DFT results

At the hybrid DFT (HSE06) level, Ta3TiC2Pb2 (P3m1, No. 156) shows a lowest ω_opt(Γ) (< 0 if imaginary) of 50.47 cm-1.
At the DFT (r2SCAN) level, ScIn3S6 (R-3, No. 148) (ε_biax = -0.5% in the (10-10) plane) shows a calculated bandgap energy of 1.7 eV.
At the PBE0 level, ordered KCaAs0.25P0.75 (Pmm2, No. 25) shows a calculated bandgap energy of 2.9 eV.
In the lab, Sr2NiTeO6 (C2/m) shows an optical gap of 3.71 eV (from a Tauc plot for direct transitions, at 298 K, by diffuse reflectance, on a powder). According to DFT (PBEsol), Sr2NiTeO6 (Immm, No. 71) (uud state) (remark: doubtful) has a calculated bandgap energy of 0.3 eV.